Simulation summary

hybrid DFT (HSE06) gives MgHgO2 (R-3m) a calculated band gap of 1.10 eV.

a calculation of effective masses (r2SCAN on HSE06's structure, without spin-orbit coupling) gives phe-beryllium phosphorus nitride a distance from the electrons' edge to the other spin's of 0.00 eV, an electrons' distance to the next band at their edge of 0.67 eV, a holes' least distance to the next band, among the states near their edge of 0.33 eV, a hole mass in the lightest direction of 0.92 mₑ, a hole mass in the heaviest direction of 1.86 mₑ and a distance from the holes' edge to the other spin's of 0.00 eV.

In the lab, Ba2SnSe3F2 (Pnma) shows a volume of 25.42 Å³/atom (diffraction). DFT (r2SCAN) predicts that Ba₂SnSe₃F₂ (Pnma, orthorhombic) has a volume of 25.9 Å³/atom.

DFT (r2SCAN) gives RbNi4Sb2 (R-3m) a formation energy of -0.22 eV/atom.

Meep, on r2SCAN+rVV10 gives SrLa₅Bi₆ (C2/m, monoclinic) a contrast of the mask's dense lines of 92.7 % and a mask's difference in best focus between two pitches of 11.3 nm.

G0W0 from r2SCAN gives η2-CuAl a lifetime of electrons at 2 eV by G0W0 of 20.1 fs, an inelastic mean free path of electrons at 2 eV by G0W0 of 17.0 nm, an inelastic mean free path of electrons at 5 eV by G0W0 of 3.4 nm, a lifetime of holes at 2 eV by G0W0 of 15.5 fs and an inelastic mean free path of holes at 2 eV by G0W0 of 9.3 nm.

Meep, on r2SCAN gives Ti3Mn (Fm-3m) a wire-grid extinction ratio at 365 nm of 42.7 dB and a wire-grid transmittance at 365 nm of 62 %.

DFT (r2SCAN) gives LaScTeO6 (P312) (temperature: 300, grain: 20) a lattice thermal conductivity along c at 300 K by the Boltzmann equation in r2SCAN of 5.77 W/(m K).

DFT (r2SCAN) gives Ti₂AlGe₃ (Amm2, orthorhombic) a density of 5.96 g/cm³, an energy above competing phases of -7 meV/atom, a cohesive energy of 4.57 eV/atom and a states at Fermi level of 0.30 per eV per atom.

DFT (r2SCAN) predicts that Y₃Rh₂Au₃ (P-62m, hexagonal) has a formation energy of -0.88 eV/atom.

PBEsol, from the optical spectrum predicts that TaCo₃Ga₂ (P-3m1, trigonal) (wavelength: 555, thickness: 200) has a plasma energy of the free electrons of 2.06 eV.

Boltzmann equation in r2SCAN, with Zn's mass set to 1 gives ZnPt₃O₆ (Cmmm, orthorhombic) (temperature: 300, mass of: Zn, mass: 1.0) a mean lattice thermal conductivity at 300 K by the Boltzmann equation in r2SCAN, with one element's mass changed of 65.70 W/(m K), a lattice thermal conductivity in its best direction at 300 K by the Boltzmann equation in r2SCAN, with one element's mass changed of 88.19 W/(m K), a lattice thermal conductivity in its worst direction at 300 K by the Boltzmann equation in r2SCAN, with one element's mass changed of 47.03 W/(m K), a ratio of the best direction's lattice thermal conductivity to the worst's at 300 K by the Boltzmann equation in r2SCAN, with one element's mass changed of 1.88, a mean lattice thermal conductivity with one isotope of each element at 300 K by the Boltzmann equation in r2SCAN, with one element's mass changed of 66.71 W/(m K) and a mean width of the phonons, as a share of their frequency, at 300 K by the Boltzmann equation in r2SCAN, with one element's mass changed of 0.60 %.

hybrid DFT (HSE06) gives Sc₃CrO₆ (R-3, rhombohedral) a calculated least direct gap of 5.03 eV.

DFT (r2SCAN) gives the Co₄Ir₅(010) surface (Immm, orthorhombic) a surface energy of 2.52 J/m2.

Measurements on Na3AlF6 (P21/c) find a formation enthalpy of -3297 kJ/mol, or -3.417 eV/atom (cryolite, monoclinic, 298 K). r2SCAN+rVV10 predicts that cryolite (trisodium hexafluoroaluminate) has a formation energy of -3.46 eV/atom.

DFT (r2SCAN) gives the Zr₆CuPb₂(11-20) surface (P-62m, hexagonal) a surface energy of 1.54 J/m2.

perturbation theory (r2SCAN) gives AsSe₂ (C2, monoclinic) an electronic permittivity, as AMSET was given it of 10.1.

r2SCAN+rVV10 predicts that LaYTe₃ (Cmcm, orthorhombic) has a net magnetic moment of 0.00 μB/atom.

DFT (r2SCAN) predicts that Sr8Ga8O19 (Cm) has a calculated band gap of 2.51 eV.

DFT (r2SCAN) gives the Mn₃Sn(311) surface (Fm-3m, cubic) a work function of 3.83 eV.

DFT (r2SCAN) gives double perovskite Ca₂AlTaO₆ a shear modulus of 113 GPa and a Young's modulus of 283 GPa.

DFT (r2SCAN) gives B8O (Cm) a density of 2.57 g/cm³, an energy above competing phases of 20 meV/atom and a cohesive energy of 6.38 eV/atom.

DFT (r2SCAN) predicts that ZrAuIn (F-43m) has a calculated least direct gap of 0.77 eV.

r2SCAN+U, for one domain at 0 K predicts that Li₄Ni₃Ti₅O₁₆ (Cm, monoclinic) has a size of the longitudinal piezoelectric coefficient d along c of 4.8 pC/N.